Calculated properties

Crystal; Space group; Case; Theory; Remark; Result; expt.
GeSi2O6; C222, #21; (010)-plane biaxial strain: -1.6%; PET-OMAD-S (machine-learned potential); -; cell volume per atom 14.5 Å³/atom; -
Sn4S2TeSe; Pm, #6; (001)-plane biaxial strain: +1.2%; HSE06@PBE; doubtful: the step to a band edge, which was taken from another method's bands, may not hold here; theoretical energy gap 1.12 eV; -
NiCu2Sn; P-6m2, #187; -; DFT-r2SCAN; -; formation energy per atom 0.34 eV per atom; NiCu2Sn (alloy, Fm-3m): formation enthalpy = -56.39 kJ/mol (298 K, tin solution drop calorimetry)
PtIrSi; F-43m; -; PET-OMat-S (machine-learned potential); -; "GH 84.30 GPa; Young's modulus (Voigt–Reuss–Hill average) 224.7 GPa; elastic stiffness constant C11 330.5 GPa; elastic stiffness constant C12 230.9 GPa; elastic stiffness constant C13 109.5 GPa; elastic stiffness constant C33 454.6 GPa"; -
YSc2InN4; I4/mmm, #139; -; DFT-PBEsol; doubtful; directionally averaged hole effective mass (harmonic mean) 0.423 m_e; -
SiSeH2; P4/mmm, #123; -; WC; -; theoretical energy gap 0.00 eV; -
HfSnTe4; P-3m1, #164; -; r2SCAN+rVV10; -; compression modulus 26 GPa; -
tin disulfide (SnS2); -; 2D sheet, in-plane εxx = εyy = +1.5%; PBE+D3(BJ); -; "total energy per atom referenced to zero strain 4.820 meV atom⁻¹; mean in-plane 2D stress (positive = tensile) 1.298 N/m"; -
TaIrO4; Cmmm, #65; -; revPBE; without LO-TO splitting; highest optical phonon frequency at Γ 711 cm-1; -
LiLaIn6; P4/mmm, #123; +3% strain along [110], no Poisson relaxation; DFT-PBEsol; -; DOS within ~0.2 eV of EF 0.497 states/eV per atom; -
CdZn3Se2Te2; Pm, #6; -; DFT-r2SCAN; -; cell volume per atom 26.9 Å³/atom; -
Zn2SeTe; Pmc21, #26; -; DFT-PBE; -; total energy with respect to the P3m1-ordered phase -11.14 meV atom⁻¹; -
2H-silicon carbide; -; initial structure: wurtzite; DFT-HSE06; -; theoretical energy gap 3.18 eV; band gap = 3.3 eV (2H, 298 K, indirect, approximate)
Zn5Ga; R32, #155; -; DFT-PBE; -; DOS within ~0.2 eV of EF 0.218 states/eV per atom; -
TaNbMo4P6; Cm, #8; -; DFT-PBEsol; -; formation energy per atom -0.85 eV per atom; -
NaMn2InS4; I-42m, #121; -; optB88-vdW; -; "directionally averaged hole effective mass (harmonic mean) 1.591 m_e; maximum spin magnetic moment on a single atom 4.127 Bohr magnetons"; -
W3Mo5N8; C2/m; +2% uniaxial strain along [001]; DFT-PBEsol; -; "DOS within ~0.4 eV of EF 0.445 states/eV per atom; total energy per atom referenced to zero strain 5.742 meV atom⁻¹; uniaxial stress (+ tensile, − compressive) 9.486 GPa"; -
BaSrMn2O5; Pmc21, #26; FM; DFT-PBE; -; maximum spin magnetic moment on a single atom 3.546 Bohr magnetons; -
cesium arsenide (Cs3As); Fm-3m, #225; pressure: 2 GPa; DFT-HSE06; -; theoretical energy gap 1.09 eV; -
Cd2Cl3Br; P-6m2; -; DFT-PBE; -; softest optical mode frequency at q = 0 (negative if unstable) -29.73 cm-1; -
MnFe2; P-3m1, #164; -; DFT (LDA); -; "DOS within ~0.2 eV of EF 1.454 states/eV per atom; mean carrier speed at the Fermi energy 2.525 10⁵ m/s; spin polarisation in the vicinity of the Fermi level 43.05 %; maximum spin magnetic moment on a single atom 1.963 Bohr magnetons"; -
Ta2W3C2N3; P3m1, #156; -; DFT-PBEsol; -; DOS within ~0.2 eV of EF 0.176 states/eV per atom; -
PbSrTi2O6; Fm-3m, #225; -; DFT-PBEsol; -; cell volume per atom 11.9 Å³/atom; -
Cd3Zn3As4; P-42m, #111; -; PET-OMat-S (machine-learned potential); -; cell volume per atom 24.2 Å³/atom; -